Computed values

- In5Zn in #65: PBEsol V/N 23.8 Å^3/atom
- WHfS2Se2 in R3m: r²SCAN+rVV10 V/N 21.2 Å^3/atom
- Nb2Rh3V in #123, keeping the TaNb2Rh3 lattice: SevenNet-l3i5 (machine-learned potential) minimum optical phonon frequency ω_min at the Γ point (imaginary modes negative) 44.44 cm-1
- Cd3Mg2SeTe4 in #160, +1.6% (10-10) biaxial strain: PBEsol V/N 33.0 Å^3/atom
- IrLu2Ni3 in #166: HSE06 (remark: without LO-TO splitting) highest optical phonon frequency at Γ 283 cm-1
- C4Mo3N2Ti3 in #99: PET-OMAD-S (machine-learned potential) (remark: without LO-TO splitting) highest optical phonon frequency at Γ 683 cm-1
- Ag3InSb2 in I4/mmm: r2SCAN (remark: without LO-TO splitting) highest optical phonon frequency at Γ 168 cm-1
- B19 AuTi in #51, +1.5% biaxial strain parallel to (001), zero out-of-plane strain: r2SCAN (remark: doubtful: the average over energy may be far from the value at the Fermi level itself, and can even change the other way) electronic density of states near the Fermi level (within about 0.2 eV) 0.753 states/eV per atom
- GaTe (gallium telluride) in #160: HSE06+D3(BJ) theoretical Eg 0.98 eV; vs expt.: GaTe (monoclinic layered, C2/m): band gap = 1.66 eV (photoluminescence)
- NbPd4 in I4/m: r2SCAN (remark: without LO-TO splitting) highest optical phonon frequency at Γ 198 cm-1
- BiO2Y2 in #139, uniaxial strain ε = +1.5% along [100]: HSE06 (remark: doubtful) E(ε) − E(0) 0.606 meV atom⁻¹
- Al3Ga2Ta6Zn in #5: SevenNet-0 (machine-learned potential) bulk modulus K 143 GPa
- Cu3Ir3V2 in #187: HSE12s theoretical Eg 0.00 eV
- CdHgSTe in #25: PBEsol G_VRH 14.59 GPa, E_VRH 39.90 GPa, Poisson's ratio from the Hill-averaged bulk and shear moduli 0.367, longitudinal wave velocity of the polycrystalline aggregate 3.224 km s⁻¹, S-wave velocity of the polycrystalline material 1.477 km s⁻¹, θD^el 160.7 K
- CsRbHfCl4Br2 in I-4m2: PBEsol (remark: doubtful) directional harmonic mean hole mass ⟨1/mh*⟩⁻¹ 1.358 m_e
- O4PtTi in #109: r2SCAN minimum optical phonon frequency ω_min at the Γ point (imaginary modes negative) 107.4 cm-1
- AlMg3Rh4 in #123: BLYP (remark: doubtful: it includes the strain energy of another functional's geometry) E_form -0.74 eV per atom
- LaSc2In2N5 in C2/m: PBEsol V/N 13.1 Å^3/atom
- LaNaSe2 in #166: PBEsol theoretical Eg 2.07 eV
- AlCZr2 in #194, keeping the Nb2AlC lattice: r2SCAN average nearest-neighbor distance 2.361 Å, Zr-site bond length averaged over the 3 nearest neighbours 2.200 Å
- Si7Sn in #156, +1.2% (0001) biaxial strain: PBEsol electronic density of states near the Fermi level (within about 0.2 eV) 0.101 states/eV per atom, E(ε) − E(0) 3.611 meV atom⁻¹, mean in-plane stress (negative in compression) 2.220 GPa
- SiSSe in Ima2, at 4 GPa: GW (G0W0 from HSE06) theoretical Eg 3.52 eV
- HgMgS2 in #115, uniaxial strain ε = -1% along [100]: r2SCAN minimum optical phonon frequency ω_min at the Γ point (imaginary modes negative) 50.40 cm-1
- ClLaO3S in #11: PBEsol (remark: doubtful) directional harmonic mean hole mass ⟨1/mh*⟩⁻¹ 6.275 m_e
- AuI (gold(I) iodide) in #164: HSE06+D3 theoretical minimum direct band gap 1.382 eV
- Ag2I4Te in #87, +0.8% (100) biaxial strain: PBEsol (remark: without LO-TO splitting) highest optical phonon frequency at Γ 144 cm-1
- BaGa2S2Se2 in #66, keeping the BaAl2S2Se2 lattice: SCAN theoretical Eg 2.52 eV
- Al6CuIr in #123: PBEsol minimum optical phonon frequency ω_min at the Γ point (imaginary modes negative) 82.75 cm-1, basal-plane ρe-ph at room temperature 14.18 uOhm cm, phonon resistivity ρph parallel to c at room temperature 13.04 uOhm cm, electron-phonon coupling strength λ 0.467, electron mean free path (EMFP) at room temperature 8.809 nm
- AlIn3N5Sc in #160, uniaxial strain ε = +1% along [1-100]: SevenNet-l3i5 (machine-learned potential) E(ε) − E(0) 0.674 meV atom⁻¹, σ (uniaxial, tension positive) 1.479 GPa
- Ag2Al3LiO6 in #12, keeping the LiAg2Ga3O6 lattice: DSH theoretical minimum direct band gap 4.116 eV
- Ga2MgN4Si in #25: PET-MAD-S 1.6 (machine-learned potential) V/N 11.1 Å^3/atom
- BiCsF6K2 in #146: HSE06 theoretical Eg 6.24 eV